First-principles data

Formula & Space group & System & Functional & Volume [Å³/atom] & measured \\
\hline
PbLa2S4 & I-42d & +1.5% uniaxial strain along [110] & PBE & 24.5 & - \\
NaCrO2 & C2/m & - & MACE-MPA-0+D3(BJ) (machine-learned potential) & 10.6 & - \\
Ge2V2Te5 & P-3m1 & - & PBEsol & 24.8 & - \\
Sb & Im-3m & - & PBE & 27.9 & Sb (R-3m): volume 30.14 Å³/atom (diffraction) \\
CoFeCr2O6 & R3 & +0.5% biaxial strain in the (11-20) plane & PBEsol & 9.4 & - \\
TlSbO3 & R-3 & - & r²SCAN & 14.6 & TlSbO3 (P6322): volume 17.40 Å³/atom (diffraction) \\
Nb3CrN4 & Imm2 & -0.5% biaxial strain in the (010) plane & PBEsol & 9.9 & - \\
InAlGa2N2As2 & P3m1 & - & PBE & 18.4 & - \\
GeSi2O6 & C2 & +2.4% biaxial strain in the (001) plane & rigid-ion Morse (force field) & 14.4 & - \\
cubic perovskite PbGeO3 & - & -1% uniaxial strain along [001] & SCAN & 11.2 & unstrained PbGeO3 (R-3): volume 17.08 Å³/atom (293 K, diffraction) \\
In2AlGaO6 & Cm & +0.8% biaxial strain in the (001) plane & PBEsol & 11.5 & - \\
ordered Ga0.5Al0.5Sb & P-4m2 & at 4 GPa & BLYP & 29.4 & - \\
NaCl-type YS & - & - & PBEsol & 20.3 & volume 20.65 Å³/atom (diffraction) \\
defect pyrochlore W2CsO6 & - & - & PET-MAD-S 1.6 (machine-learned potential) & 15.3 & - \\
InNaTe2 & I4/mcm & at 2 GPa & MACE-MPA-0 (machine-learned potential) & 30.0 & InNaTe2 (I4/mcm) at ambient pressure: volume 31.53 Å³/atom (diffraction) \\
Sr3HfTiO7 & I4mm & - & PET-OMAD-S (machine-learned potential) & 13.6 & - \\
Ir3TiSi3Ge & Pm & - & vdW-DF-cx & 15.1 & - \\
Bi2O3 & P-3m1 & - & PET-OMAD-S (machine-learned potential) & 15.1 & Bi2O3 (P-421c): volume 16.88 Å³/atom (diffraction) \\
zinc blende AlP & - & -1.6% biaxial strain in the (001) plane & PET-OMat-S (machine-learned potential) & 20.5 & - \\
CuAgCo2 & Cm & - & PBEsol & 12.4 & - \\
ordered Sc0.6In0.4N & I4/mmm & +0.5% biaxial strain in the (001) plane & RPBE & 12.5 & - \\
V2ZrCo2 & I4/mmm & - & PET-OMat-S (machine-learned potential) & 14.8 & - \\
SnTiPb2O6 & R3m & - & PBE & 13.4 & - \\
AlCuAgCo & I-4m2 & +1% biaxial strain in the (001) plane & PET-OMat-S (machine-learned potential) & 13.7 & - \\